* BiF5 (bismuth pentafluoride) (space group I4/m, no. 87), Ir incorporated on the Bi sublattice, 1 in 4: HSEsol computed widest gap near the Fermi level 1.076 eV, computed gap between filled and empty levels 0.685 eV, net spin moment of the cell 2.004 μB, largest spin moment on one atom 1.325 μB
* Al4TeSeSO, 2D sheet: PBEsol+D3(BJ) (remark: doubtful) electron affinity 4.3 eV
* (10-10) thallium pyrovanadate surface (space group P-3m1, #164), 10.5 Å film: r2SCAN ionization potential 5.9 eV
* TiGeSi (space group Fdd2, #43), H_i (q = 0), 36-atom cell: PBEsol density of states within about 0.4 eV of the Fermi level 0.331 states/eV per atom
* diantimony triselenide (space group Pnma, #62), 2D sheet, 1 layer: LDA cleavage energy 0.4 J/m²
* (0001) ilmenite-type MnNiO3 surface, 4.6 Å film: PBEsol (remark: not the ground state; doubtful) work function 5.3 eV
* Pd3Pt2NiGe3 (space group Pm, #6): PBEsol volume 14 Å³ per atom
* (10-10) hexagonal cadmium(II) telluride surface, 11.9 Å film: PBEsol computed smallest direct gap 1.239 eV [experiment: CdTe (P63mc): band gap 1.47 eV (film, UV-Vis absorption)]
* (010) MgCdZn2Te4 surface (space group Cm, #8), 11.2 Å film: PBE electron affinity 3.7 eV
* plumbous oxide, 2D sheet: HSE06 ionization potential 5.2 eV
* HfSiC2 (space group R3m), (11-20) surface, 6.6 Å film: HSE06@PBE computed band gap 1.6 eV
* (010) double perovskite MgLa2TiO6 surface, 11.3 Å film: PBE electron affinity 2.8 eV